Computed values

1. BiRuO₃ (space group No. 161), (112̄0) surface plane, film thickness 5.8 Å: PBE average nearest-neighbour interatomic distance 2.004 Å, z_max − z_min of the slab's atomic positions 4.987 Å, minimum interatomic distance 1.825 Å
2. AlTaO4 (space group Cmc21): MACE-MPA-0 (machine-learned potential) mean atomic volume 12.2 Å³/atom [experimental value: AlTaO4 (C2/m): volume 11.73 Å³/atom (diffraction)]